Simulation summary

compound  space group  system  experiment  theory  volume [Å³ per atom]
zincblende InP  F-43m, No. 216  -  volume 25.41 Å³/atom (diffraction)  GFN1-xTB (tight binding)  26.7
WVSiGe<sub>3</sub>  Cm, No. 8  -  -  DFT (PBEsol)  14.2
YGaTe<sub>3</sub>  Cmc2<sub>1</sub>, No. 36  -  -  PET-OMat-S+D3(BJ) (machine-learned potential)  33.0
LaBrI<sub>2</sub>  Cmcm, No. 63  +3% biaxial strain in the (010) plane  -  HSE06+D3  39.8
WCo  Pmma  -  -  r2SCAN+rVV10  12.7
ordered In<sub>0.5</sub>Ga<sub>0.5</sub>N  R-3m, No. 166  -0.8% biaxial strain in the (10-10) plane  -  LAK  11.2
Ir<sub>2</sub>CuPtAl<sub>4</sub>  C222, No. 21  -  -  r2SCAN+SOC  13.7
LiScSn<sub>2</sub>O<sub>6</sub>  R3, No. 146  +1.2% uniaxial strain along [0001]  -  DFT (PBEsol)  11.5
HfTi<sub>2</sub>PtAu<sub>2</sub>Al<sub>3</sub>  Amm2, No. 38  -  -  r2SCAN meta-GGA  17.0
NbNi2Al3  P4/mmm  -  -  vdW-DF  14.2
Cu<sub>2</sub>CdSnSeSTe<sub>2</sub>  Cm, No. 8  -  -  PET-OMat-S (machine-learned potential)  27.1
HfTiCu  I4mm, No. 107  -1.5% uniaxial strain along [100]  -  PET-OMat-S (machine-learned potential)  17.0
ordered AgAlS0.5Te0.5Se  C2  (001) plane strained biaxially by +0.5%  -  PET-OMAD-S (machine-learned potential)  24.6
InGaAt6  C2  -  -  PET-MAD-S 1.6+D3(BJ) (machine-learned potential)  38.8
Fr<sub>3</sub>CsPt<sub>2</sub>H<sub>4</sub>  Amm2, No. 38  +1.5% biaxial strain in the (100) plane  -  r2SCAN+SOC  28.0
SrBi2ZrO6  R3  at 4 GPa  -  MACE-MPA-0+D3(BJ) (machine-learned potential)  15.3